Calculations on a 2D sheet of tetragonal CdTeMoO$_6$ (P$\bar{4}$2$_1$m) (2 layers) with HSE06@PBE yield a theoretical smallest direct gap of 4.725 eV. Experimentally, bulk CdTeMoO6 (tetragonal, P-421m) has a band gap of 3.59 eV.
Calculations on a N-for-C substitution in rhombohedral Ag$_2$Mg$_2$CO (R3m) (under -0.8% of biaxial strain in the (0001) plane (on the ordered crystal's own axes), 1 in 4) with PET-OMAD-S (machine-learned potential) yield a ΔE$_{sub}$ of -2.8 eV.
With PBE, we obtain for the neutral Sb vacancy (site 2 of 2) in triclinic Bi$_2$Sb$_2$Te$_5$Se (P1) (30-atom cell, from the pure elements) an E$_f$ of 1.7 eV.
With PBE, we obtain for an In-for-Zn substitution in tetragonal CuZnS$_2$ (P$\bar{4}$m2) (25% In) a lattice parameter a of 3.795 Å, a unit cell dimension c of 5.484 Å, an average distance from the impurity site to the 4 nearest atoms of 2.475 Å and a change in cell volume per atom of 3.754 %.
With r2SCAN, we obtain for a neutral N interstitial in trigonal VMoN$_2$ (P$\bar{3}$m1) (36-atom cell) a density of states N(E) averaged over approximately E$_F$ ± 0.4 eV of 0.415 states/eV per atom.
Calculations on In2AlGaS6 (R3) with PBE+D3 yield a direction-averaged hole mass m$_h$ (harmonic mean) of 0.667 mₑ and an InGaS$_3$–InAlS$_3$ mixing energy (R32 endmembers as reference) of -0.896 meV per atom.
With LDA, we obtain for Pt4Te5S3 (P3m1) (remark: doubtful: it includes the strain energy of another functional's geometry) a heat of formation of -0.4 eV per atom.
With r2SCAN+D3(BJ), we obtain for the neutral S vacancy in paraelectric antimony sulfide iodide (24-atom cell, from the pure elements) an E$_f$ of 1.6 eV.
Calculations on the (110) surface of beta-Mg2P2O7 (C2/m) (15.0 Å film) with PBEsol yield a VBM depth below vacuum of 7.4 eV.
Calculations on a 2D sheet of rhombohedral Hf$_2$ZrSe$_6$ (R$\bar{3}$) (2 layers) with WC yield an EA of 5.2 eV.
With r2SCAN, we obtain for a Sb-for-Ta substitution in a sheet of TaWSe$_4$ (1 in 6) a work function φ of 5.4 eV.
Calculations on a nanosheet of GeBiSbTe4 (R3m) (layer count 1) with r2SCAN (remark: doubtful: it includes the strain energy of another functional's geometry) yield a heat of formation of -0.1 eV per atom.
Calculations on a (001) slab of cubic potassium thioantimonate (I$\bar{4}$3m) (7.7 Å film) with PBEsol yield a surface energy per unit area of 0.2 J m-2.
With PBE+D3(BJ), we obtain for an In-for-Sn substitution in trigonal ZrSnSe$_3$Te (P3m1) (1 in 4) a lattice parameter a of 3.833 Å, a unit cell dimension c of 12.16 Å, an average distance from the impurity site to the 6 nearest atoms of 2.745 Å and a change in cell volume per atom of -1.111 %.
Calculations on trigonal InAl$_2$P$_2$As (P3m1) with LDA yield a static dielectric constant κ of 12.
With PBEsol, we obtain for monoclinic YCo$_2$Au$_2$As$_2$ (Pm) a heat of formation of -0.3 eV per atom.
Calculations on monoclinic Ir$_4$Pd (C2/m) with PBE yield a minimum interatomic distance of 2.702 Å.
With r2SCAN+D3(BJ), we obtain for Sb4Se3Te3 (P-1) a theoretical max. energy gap near E$_F$ of 0.241 eV and a theoretical energy gap between occupied and unoccupied states of 0.241 eV. Experiment gives Sb2Se1.5Te1.5 (alloy) an optical gap of 0.09 eV (optical properties).
Calculations on a P-for-Se substitution (site 2 of 2) in trigonal Cd$_3$SeTe$_2$ (P3m1) (1 in 6) with PBEsol yield a ΔE$_{sub}$ of 1.8 eV.
With RPBE, we obtain for a (100) slab of B11 TiAg (4.3 Å film) (remark: doubtful: it includes the strain energy of another functional's geometry) a surface energy per unit area of 1.5 J m-2.
With PBE+D3, we obtain for the neutral Li interstitial in monoclinic InGaO$_3$ (C2/m) (30-atom cell, from the pure elements) (remark: doubtful: it includes the strain energy of another functional's geometry) an E$_f$ of -1.1 eV.
With optB86b-vdW, we obtain for a 2D sheet of epsilon-indium monoselenide (1 layer) a VBM depth below vacuum of 6.2 eV.
With PET-OMAD-S (machine-learned potential), we obtain for tetragonal lanthanum niobate (I4$_1$/a) a cell volume per atom of 14 Å^3/atom. As measured, LaNbO4 (C2/c) has a volume of 13.95 Å³/atom (diffraction).
Calculations on a (100) slab of orthorhombic GaAl$_4$As$_5$ (Imm2) (6.1 Å film) with HSE06@PBE yield a theoretical smallest direct gap of 1.219 eV.
Calculations on a (100) slab of tetragonal LaCuAl$_3$ (I4mm) (6.4 Å film) with PBEsol yield a density of states N(E) averaged over approximately E$_F$ ± 0.2 eV of 0.670 states/eV per atom.
With PBEsol, we obtain for a (010) slab of orthorhombic TiVO$_4$ (Cmmm) (13.0 Å film) a surface energy per unit area of 0.4 J m-2.
Calculations on monoclinic BiSb$_3$Se$_2$Te$_4$ (Cm) with PET-MAD-S 1.6+D3(BJ) (machine-learned potential) yield a heat of formation of -0.3 eV per atom.
Calculations on a S-for-N substitution (next to 1 Al and 3 Ga) in trigonal Ga$_3$AlN$_3$P (P3m1) (1 in 12) with MACE-MPA-0 (machine-learned potential) yield a ΔE$_{sub}$ of 1.3 eV.
With LDA, we obtain for a (010) slab of orthorhombic WMo (Cmmm) (11.1 Å film) a density of states N(E) averaged over approximately E$_F$ ± 0.2 eV of 0.738 states/eV per atom.
With MACE-MPA-0 (machine-learned potential), we obtain for the (100) surface of TaVP2 (Imm2) (8.0 Å film) a surface energy per unit area of 2.3 J m-2.
Calculations on trigonal AuCu$_3$Sn$_4$ (P$\bar{3}$m1) with MACE-MPA-0 (machine-learned potential) yield a cell volume per atom of 20 Å^3/atom.
Calculations on an atomically thin sheet of Ga2In2SeSTe2 with LDA (remark: doubtful) yield an EA of 4.2 eV.